| crystal | space group | system | functional | remark | result | lab value |
|---|---|---|---|---|---|---|
| tetragonal intermetallic TiTaRu2 | P4/mmm | (110) facet, 6.5 Å slab | WC | - | mean density of states in a window of roughly ±0.2 eV centred on EF 0.772 states/eV per atom | - |
| Hf2S2TeSe | - | two-dimensional structure | PBEsol | - | work function Φ 4.9 eV | - |
| orthorhombic indium gallium aluminum arsenide (InGaAlAs3) | Imm2 | neutral point defect Ga_{In}, 30-atom host supercell, chemical potentials taken from the elemental phases | LDA | doubtful: it includes the strain energy of another functional's geometry | defect formation enthalpy ΔHf 0.0 eV | - |
| tetragonal intermetallic Ta2AgAl5 | P4/mmm | point defect Cu_{Ag}, substitution level 1/4 | revPBE | doubtful: it includes the strain energy of another functional's geometry | substitution energy -0.9 eV | - |
| trigonal Ti2CN | P-3m1 | (10-10) facet, 7.8 Å slab | AM05 | - | work function Φ 2.4 eV | - |
| tetragonal HfSnGe2O8 | I-4 | point defect Al_{Ge} (site 1 of 2), substitution level 1/8 | r2SCAN | - | net μ_spin per cell 1 Bohr magnetons; maximum local spin moment 0.105 Bohr magnetons | - |
| TiSi | Cmmm | neutral Si vacancy, 32-atom cell, Ti-rich | PET-OMAD-S (machine-learned potential) | - | defect formation enthalpy ΔHf 0.7 eV | - |
| monoclinic VMo3Te5S3 | Pm | - | vdW-DF-cx | doubtful: it includes the strain energy of another functional's geometry | mixing enthalpy with respect to Pm VMo3Te8 and Pm VMo3S8 13.16 meV/atom | - |
| cubic Fe | Fd-3m | - | PBE | - | magnetic moment per atom 2.3 μB per atom | Fe (Im-3m): saturation moment per atom = 2.22 μB (bulk) |
| tetragonal intermetallic Sc2Ni2In | P4/mbm | neutral point defect V_{Ni}, 30-atom supercell | MS2 | doubtful: the average over energy may be far from the value at the Fermi level itself, and can even change the other way | mean density of states in a window of roughly ±0.4 eV centred on EF 0.693 states/eV per atom | - |
| trigonal hafnium telluride (HfTe2) | P-3m1 | two-dimensional structure, 5-layer stack | rev-vdW-DF2 | - | cleavage energy 0.4 J/m^2 | - |
| monoclinic titanium vanadium cobalt silicide (TiVCo2Si2) | P21/m | (010) facet, 5.4 Å slab | PBE | doubtful: it includes the strain energy of another functional's geometry | surface formation energy 2.7 J/m^2 | - |
| orthorhombic hafnium niobium nitride (Hf2NbN3) | Immm | neutral point defect V_{Hf}, 30-atom supercell | PBE | - | mean density of states in a window of roughly ±0.4 eV centred on EF 0.321 states/eV per atom | - |
| rock salt ScN | - | (001) facet, 20.3 Å slab | LAK | doubtful: it includes the strain energy of another functional's geometry | surface formation energy 1.3 J/m^2 | - |
| rhombohedral barium strontium fluoride (BaSrF4) | R-3m | (11-20) facet, 8.6 Å slab | revPBE | - | electron affinity χ 0.9 eV | - |
| cadmium bromide (CdBr2) | - | point defect Au_{Cd} in a sheet, substitution level 1/12 | PBE | - | electron affinity χ 5.8 eV | - |
| Fe2CoNiB2 | Fmm2 | (110) surface, 5.4 Å film | PBE | - | avg. NN distance rNN 2.048 angstrom; distance between the top and bottom atomic planes of the slab 4.690 angstrom; shortest interatomic contact 1.959 angstrom | - |
| kyanite (Al2SiO5) | P-1 | neutral point defect V_{Si} (site 1 of 2), 32-atom supercell | r2SCAN+rVV10 | - | net μ_spin per cell 4 Bohr magnetons; maximum local spin moment 0.744 Bohr magnetons | - |
| trigonal Zn2STe | P3m1 | (11-20) facet, 4.0 Å slab | HSE06 | - | electron affinity χ 2.5 eV | - |
| cubic potassium sulfide (K2S) | Fm-3m | (111) facet, 16.6 Å slab | HSE06@PBE | - | electron affinity χ 0.9 eV | - |
| cubic Laves phase MgZn2 | - | point defect Sc_{Mg}, substitution level 1/8 | PBEsol | - | mean density of states in a window of roughly ±0.4 eV centred on EF 0.313 states/eV per atom | - |
| monoclinic SiO2 | Cc | (010) facet, 8.7 Å slab | LDA | - | electron affinity χ 5.2 eV | SiO2 (amorphous): electron affinity = 0.9 eV (298 K) |
| Al2AsSb | P3m1 | (11-20) surface, 8.4 Å film | HSE06@PBE | - | computed band-gap energy 1.9 eV | - |
| monoclinic Li2Ga2SeS3 | Cm | - | PBEsol | - | computed band-gap energy 0.0 eV | - |
| half-Heusler ZrPtSn | - | (110) facet, 11.3 Å slab | PBE | - | surface formation energy 1.7 J/m^2 | - |
| hexagonal niobium vanadium nitride (NbVN2) | P-6 | - | PBEsol | - | E_form -1.3 eV atom⁻¹ | - |
| rhombohedral VWCN | R3m | (11-20) facet, 4.6 Å slab | PBEsol | - | mean density of states in a window of roughly ±0.2 eV centred on EF 0.564 states/eV per atom | - |
| orthorhombic Pb3Se2Te | Immm | (001) facet, 13.2 Å slab | r2SCAN | - | VBM depth below vacuum 4.8 eV | - |
| monoclinic hafnium tin chloride (HfSnCl8) | P2 | - | PBE+D3(BJ) | - | bulk modulus K 11 GPa | - |
| monoclinic HfO2 | P21/c | - | PBEsol | - | average volume per atom 11 Å3/atom | volume = 11.53 Å³/atom (diffraction) |
| rhombohedral BiAsFeAlO6 | R3 | - | LDA+U | - | maximum local spin moment 4.259 Bohr magnetons | - |
| PtSeTe | P3m1 | neutral Pt-on-Se antisite, 27-atom cell, from the pure elements | PBE | doubtful: it includes the strain energy of another functional's geometry | defect formation enthalpy ΔHf 0.5 eV | - |